Calculated properties

Within r2SCAN meta-GGA, Ca2AgO3 [C2/m] is found to have a mean distance from Ag to its 4 nearest neighbours of 2.244 Å.
Cd2SiGeN4 [I-4] (1 + 1 superlattice) was studied in PBEsol+D3(BJ), where its hole mass (harmonic mean over directions) equals 1.050 m_e.
Within PBEsol+DMFT, AgCoCu4 [C2/m, no. 12] (superlattice, 2/2 stacking) is found to have a theoretical band gap of 0.00 eV.
SrCdBiH [P4/nmm] was studied in r2SCAN meta-GGA, where its density equals 7.000 g/cm³, its mean distance to the nearest neighbour equals 2.791 Å, its lattice constant a equals 4.579 Å and its mean distance from Sr to its 4 nearest neighbours equals 2.575 Å.
BaCaAg [Cmcm] was studied in MACE-MPA-0 (machine-learned potential), where its shear modulus (Hill average) equals 9.86 GPa, its Young's modulus (Hill average) equals 25.24 GPa, its highest zone-centre vibration of the computed cell equals 155.4 cm⁻¹, its Poisson's ratio (Hill average) equals 0.280, its longitudinal speed of sound in a polycrystal equals 2.774 km/s and its transverse speed of sound in a polycrystal equals 1.535 km/s.
Within WC, HfGeO4 (hafnium germanate) [I41/a, no. 88] is found to have a mean electron effective mass of 0.75 electron masses.
Within HSE06 hybrid DFT, AgAuAl2 [Pm] (1 + 1 superlattice) is found to have a volume of 17.1 Å³ per atom.
Within r2SCAN meta-GGA, LiMg2Y [P4/mmm, no. 123] (superlattice, 4/4 stacking) is found to have a density of 2.463 g/cm³, a mean distance to the nearest neighbour of 3.132 Å, a lattice constant a of 3.620 Å, a lattice constant c of 29.73 Å, a mean distance from Y to its 8 nearest neighbours of 3.300 Å and a mean distance from Li to its 8 nearest neighbours of 3.037 Å.
AuBiLaSb [Pmm2, no. 25] was studied in WC, where its density of states within about 0.4 eV of the Fermi level equals 0.327 states/eV per atom.
Within rev-vdW-DF2, MnSSe [P-3m1, no. 164] (superlattice, 2/2 stacking) is found to have a formation energy of -0.57 eV per atom.
Within HSEsol, a nanosheet of Ga2SeTe (bilayer, parallel stacking, Se above a hollow site) is found to have a theoretical band gap of 1.67 eV.
Within r2SCAN+rVV10, Ca4CdSn2 [R-3m, no. 166] is found to have a theoretical band gap of 0.00 eV.
Within WC, Cu4InSb [F-43m, no. 216] is found to have a theoretical band gap of 0.00 eV.
Within PET-OMAD-S (machine-learned potential), Ag2AsCaPSr [P3m1, no. 156] (superlattice, 1/1 stacking) is found to have a shear modulus (Hill average) of 33.76 GPa, a Young's modulus (Hill average) of 85.03 GPa, a highest zone-centre vibration of the computed cell of 235.4 cm⁻¹, a Poisson's ratio (Hill average) of 0.259, a longitudinal speed of sound in a polycrystal of 4.289 km/s and a transverse speed of sound in a polycrystal of 2.446 km/s.
Within DFT-LDA, Li2S3Si [Cc, no. 9] (remark: doubtful) is found to have a hole mass (harmonic mean over directions) of 2.009 m_e.
Within DFT (PBEsol), CoMo2Rh [P4/mmm, no. 123] is found to have a volume of 13.4 Å³ per atom.
Within LDA (VWN), AsHfMn2P [P4/mmm, no. 123] (superlattice, 1/1 stacking) is found to have a density of states within about 0.4 eV of the Fermi level of 0.810 states/eV per atom.
Within vdW-DF3-opt1, Pt2Ag5Au5 [Pmmm] (1 + 1 superlattice) is found to have a density of states within about 0.4 eV of the Fermi level of 0.375 states/eV per atom.
WCrNi [Imma] was studied in DFT (PBEsol), where its volume equals 12.2 Å³ per atom.
Co3Pt [P4/mmm, no. 123] was studied in HSE06 hybrid DFT, where its theoretical band gap equals 0.00 eV.
MoP [P-6m2] was studied in HSE06 hybrid DFT, where its density of states within about 0.4 eV of the Fermi level equals 0.310 states/eV per atom.
Within DFT (PBEsol), VB (vanadium monoboride) [Pnma, no. 62] is found to have a formation energy of -0.90 eV per atom. Measurements on VB (Cmcm) find a formation enthalpy of -138.49 kJ/mol (298 K).
BiCs2PdSb [Amm2, no. 38] (superlattice, 1/1 stacking) was studied in SG4 (remark: doubtful), where its hole mass (harmonic mean over directions) equals 1.028 m_e.
CsCl-type rhodium aluminide was studied in HSE06 hybrid DFT, where its density of states within about 0.4 eV of the Fermi level equals 0.212 states/eV per atom.
Within PBEsol+D3(BJ)-ATM, CuGaNSr [P4/nmm, no. 129] is found to have a density of states within about 0.4 eV of the Fermi level of 0.307 states/eV per atom.
Within rVV10, AlInMn2 [P4/mmm, no. 123] is found to have a net magnetic moment of 1.28 μB per atom.
FeCo2Al [Fm-3m] was studied in r2SCAN meta-GGA, where its formation energy equals -0.42 eV per atom. In the lab, FeCo2Al (alloy, Pm-3m) shows a formation enthalpy of -90 kJ/mol (298 K, high-temperature direct synthesis calorimetry).
AuFeY2 [P4/mmm, no. 123] was studied in MVS, where its theoretical band gap equals 0.00 eV.
Bi2Cl2O4PbSn [Amm2, no. 38] was studied in r2SCAN meta-GGA (remark: doubtful), where its hole mass (harmonic mean over directions) equals 1.786 m_e.
Within DFT (PBEsol), Cr10MoW [Pmma, no. 51] (superlattice, 2/2 stacking) is found to have a volume of 11.9 Å³ per atom.
AlGaSn4Y4 [Pmmm, no. 47] (superlattice, 1/1 stacking) was studied in r2SCAN+D3(BJ), where its density of states within about 0.4 eV of the Fermi level equals 0.441 states/eV per atom.
Within r2SCAN meta-GGA, AlRuTi [Pmmm, no. 47] (superlattice, 1/1 stacking) is found to have a formation energy of -0.59 eV per atom.